We ran PET-OMat-S (machine-learned potential) on cubic Gd-Fe-In compound Gd3FeIn (Pm-3m) (remark: without LO-TO splitting) and found that its maximum zone-center phonon frequency (no LO-TO splitting) is 118 1/cm.

We ran DFT-PBEsol on monoclinic Cu2HfSSe2 (C2/m) (+1.2% uniaxial strain along [010]) and found that its average volume per atom is 20 Å³/atom.

When In5GaAl2Sb8 (Cm) is calculated with DFT-PBEsol, the E_form is 0.0 eV atom⁻¹.

We ran DFT (LDA) on Sr2Ir4CuSb3 (P-4m2) and found that its DOS within ~0.2 eV of EF is 0.546 states/eV per atom.

We ran DFT (LDA) on orthorhombic Sn5ZnSe5Te (Pmm2) and found that its E_form is -0.4 eV atom⁻¹.

We ran DFT-PBEsol on tetragonal BeCu2GeS4 (I-4) (-1% biaxial strain in the (001) plane) and found that its energy at which optical absorption first reaches 10 per micrometre is 1.671 eV, its R(589 nm) is 29.77 %, its index of refraction at 589 nm is 2.901, its optical constant k at λ = 589 nm is 1.143, its index of refraction at 193 nm is 2.479 and its optical constant k at λ = 193 nm is 1.719.

When tetragonal V-Cr-Mn compound V4CrMn (P4/mmm) is calculated with DFT-HSE06, the DOS within ~0.2 eV of EF is 0.521 states/eV per atom.

When triclinic C2H7N3S2 (P-1) is calculated with DFT (LDA), the calculated Eg (direct) is 1.529 eV.

When monoclinic Mn-Fe-Pt-Pd compound MnFe2PtPd2 (P2/m) (on the lattice of MnFe2PtNi2) is calculated with GAM, the net magnetization is 1.8 Bohr magnetons per atom.

When tetragonal Ba-Mg compound Ba5Mg (P4/mmm) is calculated with DFT (LDA) (remark: doubtful: it includes the strain energy of another functional's geometry), the E_form is 0.1 eV atom⁻¹.

When trigonal barium platinum bismuth oxide BaPtBiO6 (P312) is calculated with LAK, the DOS within ~0.2 eV of EF is 0.864 states/eV per atom.

We ran DFT-PBEsol on tetragonal PbO2 (plumbic oxide) (I4_1/amd) and found that its average volume per atom is 16 Å³/atom. As measured, PbO2 (P42/mnm) has a volume of 13.88 Å³/atom (diffraction).

We ran DFT-PBEsol on CaB2S4 (I4/m) and found that its lowest Γ-point phonon frequency excluding acoustic modes (imaginary reported as negative) is -118.0 1/cm.

When Zn2RhAl3 (R-3m) (at 10 GPa) is calculated with PET-OMat-S (machine-learned potential), the elastic stiffness c44 is 56.90 GPa, the VRH Poisson's ratio is 0.349, the aggregate compressional wave velocity VP is 5.861 km s⁻¹, the transverse elastic wave velocity in the polycrystal is 2.819 km s⁻¹ and the Debye characteristic temperature from elastic data is 386.2 K.

We ran MVS on tetragonal La2MnZnAs2S2 (P-4m2) (+1% biaxial strain in the (100) plane) and found that its largest local spin magnetic moment μ_spin is 4.143 μB.

We ran DFT-HSE06 on delafossite copper aluminum dioxide (R-3m) (+2% uniaxial strain along [0001]) and found that its calculated energy gap is 3.3 eV.

When rhombohedral Ta-Nb-Co-Al compound TaNb2Co8Al (R3m) (+0.5% uniaxial strain along [0001]) is calculated with MACE-MPA-0 (machine-learned potential), the average volume per atom is 13 Å³/atom.

When cubic cesium rubidium silver fluoride Cs2RbAgF6 (Fm-3m) is calculated with DFT-HSE06 (remark: doubtful: a missing or small moment may come from starting with too little spin, or none), the calculated energy gap is 0.0 eV.

We ran DFT-r2SCAN on tetragonal barium lanthanum yttrium nitride Ba8LaYN10 (P4) and found that its ρ_calc is 5.759 g/cc, its ⟨dNN⟩ is 2.482 angstrom, its lattice parameter along the a axis is 8.450 angstrom, its c is 5.921 angstrom and its average distance from the N site to the atoms in its nearest-neighbour shell is 2.725 angstrom.

When orthorhombic CSe2 (carbon diselenide) (Pnma) is calculated with r2SCAN+rVV10, the calculated Eg (direct) is 2.393 eV.

When monoclinic yttrium gallium tin germanide Y3Ga2SnGe (Cm) is calculated with DFT-r2SCAN, the lattice parameter along the a axis is 10.97 angstrom, the cell length b is 4.267 angstrom, the c is 7.634 angstrom, the ρ_calc is 6.052 g/cc, the ⟨dNN⟩ is 2.744 angstrom and the lattice angle β of the conventional cell is 113.4 deg.

When rhombohedral calcium mercury selenide Ca4HgSe5 (R-3m) is calculated with DFT-r2SCAN, the average volume per atom is 26 Å³/atom.

We ran MACE-MPA-0 (machine-learned potential) on orthorhombic Nb-Mo-Ru compound Nb6MoRu (Pmmm) and found that its GH is 60.20 GPa, its Young's modulus (Voigt–Reuss–Hill average) is 166.2 GPa, its VRH Poisson's ratio is 0.381, its aggregate compressional wave velocity VP is 5.864 km s⁻¹, its transverse elastic wave velocity in the polycrystal is 2.576 km s⁻¹ and its Debye characteristic temperature from elastic data is 335.0 K.

We ran DFT-r2SCAN on monoclinic ScNbO4 (scandium orthoniobate) (C2/c) and found that its shortest distance between niobium and a neighbouring atom is 1.863 angstrom.

We ran DFT-r2SCAN on tetragonal Cu-Ag compound Cu4Ag5 (I4/mmm) and found that its ρ_calc is 9.872 g/cc, its ⟨dNN⟩ is 2.612 angstrom, its lattice parameter along the a axis is 8.243 angstrom, its c is 3.929 angstrom and its average of the 12 shortest interatomic distances from the Cu site is 2.721 angstrom.

We ran HSE06+D3(BJ) on orthorhombic C4H10N2O4 (Pccn) (+2% biaxial strain in the (010) plane) (remark: doubtful) and found that its orientationally averaged effective hole mass (harmonic average) is 3.189 m0.

We ran DFT-r2SCAN on triclinic Mg2CoAs2O8 (P-1) and found that its net magnetization is 0.2 Bohr magnetons per atom.

We ran DFT-HSE06 on hexagonal Zr-Pd-Pt-In compound Zr3Pd2PtIn3 (P-62m) (on the lattice of Ti3Pd2PtIn3) and found that its calculated energy gap is 0.0 eV.

When trigonal barium calcium ruthenium selenide Ba3CaRu2Se9 (P-3m1) is calculated with PBEsol+DMFT, the largest persistent d-electron local moment in the paramagnet is 0.228 μB, the maximum short-time (τ = 0) d-shell moment is 1.482 μB and the quasiparticle mass enhancement 1/Z is 1.077.

We ran PET-MAD-S 1.6 (machine-learned potential) on orthorhombic yttrium nickel boride YNi2B2 (Fddd) (-2% uniaxial strain along [001]) (remark: doubtful: it relaxed to a cell whose proportions differ from the given one's by over 8%) and found that its energy difference ΔE with respect to the unstrained lattice is 0.217 meV/atom and its uniaxial stress (tension positive) is -0.300 GPa.

We ran HSEsol on CaGa2Te4 (P-42m) and found that its calculated energy gap is 1.2 eV.

We ran DFT-PBEsol on orthorhombic InBPSb (P222_1) (remark: doubtful) and found that its DOS within ~0.2 eV of EF is 0.448 states/eV per atom.